ordered KCl₀.₅Br₀.₅ (space group P4/mmm) was studied in PBE, where its wavenumber of the lowest-lying optical phonon at the Brillouin zone centre (negative if imaginary) equals 49.42 cm^-1, its mean high-frequency relative permittivity equals 2.397, its long-wavelength refractive index n∞ averaged over polarisation directions equals 1.548 and its Δn (ne − no) equals -0.003.

Within LDA, Pb7GeO8 (space group Cm) is found to have an enthalpy of formation of -1.19 eV/atom.

Within MACE-MPA-0 (machine-learned potential), ScGaAs₂O₈ (space group P4̄) is found to have a bulk modulus B of 20 GPa.

As measured, ZnSe (F-43m) has a = 5.66 Å (cF8) and a density of 5.27 g/cm³ (zincblende). zinc monoselenide was studied in PBE, where its length of lattice vector a equals 5.737 Å, its ρ_calc equals 5.079 g/cm^3, its average nearest-neighbor distance equals 2.484 Å, its shortest Zn–neighbor distance in the first coordination shell equals 2.484 Å and its longest center-to-vertex distance in the Zn coordination polyhedron equals 2.484 Å.

demicheleite-(Cl) (bismuth thiochloride) (at p = 1.5 GPa) was studied in PBE+D3(BJ), where its direction-averaged hole mass mh (harmonic mean) equals 0.619 m_e.

When CdCl2 (R-3m) is measured, the band gap is 6.4 eV (single crystal, near-normal-incidence reflectance). cadmium dichloride (space group P4₂/mnm) was studied in HSE06@PBE, where its computed band-gap energy equals 3.77 eV.

Within rev-vdW-DF2, Ge₂SbTe₂I₃ (space group Cmcm) is found to have a mean density of states in a window of roughly ±0.4 eV centred on EF of 0.152 states/eV per atom.

Within r2SCAN+D3(BJ)+SOC, Sn2SSe3 (space group P3m1) (remark: doubtful: it includes the strain energy of another functional's geometry) is found to have an enthalpy of formation of -0.46 eV/atom.

Measurements on unstrained GdCuSn (P63mc) find an ordered moment of 6 μB (polycrystal, for Gd, 4 K, neutron powder diffraction). GdCuSn (space group P6₃mc) (-1% [11̄00] uniaxial strain) was studied in PBEsol, where its maximum site-projected spin moment equals 7.165 Bohr magnetons.

Within r2SCAN, SnGe2Si3N8 (space group C2) (-2.4% biaxial strain in the (001) plane) is found to have a longest center-to-vertex distance in the Sn coordination polyhedron of 1.979 Å and an out-of-plane strain normal to (001) of 1.475 %.

Within LDA, CoAuIn3 (space group P3m1) is found to have an average volume per atom of 18.7 A^3/atom.

Ge7Sn (space group P3m1) was studied in PBEsol, where its wavenumber of the lowest-lying optical phonon at the Brillouin zone centre (negative if imaginary) equals 39.02 cm^-1.

Within PBE, Sr₂ZrNbO₆ (space group I4/m) ((100) biaxial strain, ε = +2.4%) is found to have a computed band-gap energy of 0.00 eV.

Within GFN1-xTB (tight binding), a two-dimensional (2D) nanosheet of platinum disulphide (biaxial strain ε∥ = +2%) is found to have a computed direct band gap of 1.403 eV.

PtNiAl4 (space group I422) was studied in RPBE, where its wavenumber of the lowest-lying optical phonon at the Brillouin zone centre (negative if imaginary) equals 125.4 cm^-1.

NaVSeO₄ (space group P3̄m1) was studied in PBE+U, where its enthalpy of formation equals -1.53 eV/atom.

Within optB88-vdW, Ti₃W₃C₅ (space group Cm) ((001) biaxial strain, ε = +0.8%) is found to have a mean density of states in a window of roughly ±0.4 eV centred on EF of 0.368 states/eV per atom.

rock-salt tantalum(IV) carbide (space group Fm3̄m) (+0.75% [111] uniaxial strain) was studied in LAK (remark: doubtful: it includes the strain energy of another functional's geometry), where its strain energy per atom equals -1.697 meV atom⁻¹.

H₄MnO₂Br₂ (space group C2/m) (+3% strain along [010], no Poisson relaxation) was studied in HSE06 (remark: not the ground state), where its computed band-gap energy equals 4.40 eV.

Within PBEsol, La₄Fe₃O₁₀ (space group I4/mmm) is found to have an enthalpy of formation of -2.62 eV/atom.

Within r2SCAN, SnSi₄C₂Ge₃ (space group Cm) (remark: doubtful: it includes the strain energy of another functional's geometry) is found to have an enthalpy of formation of 0.29 eV/atom.

LaRe₃Si₂ (space group P6/mmm) was studied in RPBE (remark: doubtful), where its mean density of states in a window of roughly ±0.2 eV centred on EF equals 0.752 states/eV per atom.

Within MACE-MPA-0 (machine-learned potential), ZnMn₂Se₄ (space group Fd3̄m) is found to have an average volume per atom of 21.8 A^3/atom.

Within LDA, a two-dimensional (2D) nanosheet of FeCoSeTe (remark: doubtful) is found to have a work function of 3.88 eV.

Within GFN1-xTB (tight binding), GaAlP2 (space group P-4m2) (+1.6% uniaxial strain along [100], other dimensions held) is found to have a strain energy per atom of 2.182 meV atom⁻¹ and a uniaxial stress (tension positive) of 1.963 GPa.

ScZnAlO₄ (space group R3m) ((0001) biaxial strain, ε = +2%) was studied in PBEsol, where its strain energy per atom equals 7.785 meV atom⁻¹ and its direction-averaged in-plane stress σip (positive for tension) equals 5.608 GPa.

MnFe₄ (space group I4/mmm) was studied in LDA (VWN) (remark: doubtful), where its mean density of states in a window of roughly ±0.2 eV centred on EF equals 1.134 states/eV per atom, its near-EF spin polarization equals -1.27 % and its maximum site-projected spin moment equals 2.264 Bohr magnetons.

Within PBEsol, LiPdSn₂ (space group Fm3̄m) (at the lattice parameters of LiPdGa₂) is found to have an average nearest-neighbor distance of 2.639 Å and a mean bond length between the Sn site and its 8 nearest neighbours of 2.639 Å.

NiAgCu (space group I4mm) (at p = 3 GPa) was studied in PBEsol, where its average volume per atom equals 12.5 A^3/atom.

TaVCo₆ (space group P6̄m2) (at p = 8 GPa) was studied in r2SCAN, where its mean density of states in a window of roughly ±0.2 eV centred on EF equals 0.772 states/eV per atom.

Within PBEsol, ScIn₄GaN₆ (space group C2/m) (biaxially strained by -2.4% in the (001) plane, cell otherwise fixed) is found to have a strain energy per atom of 21.05 meV atom⁻¹ and a direction-averaged in-plane stress σip (positive for tension) of -12.35 GPa.

Li₂TaNbO₆ (space group R3) was studied in AM05, where its computed direct band gap equals 3.529 eV.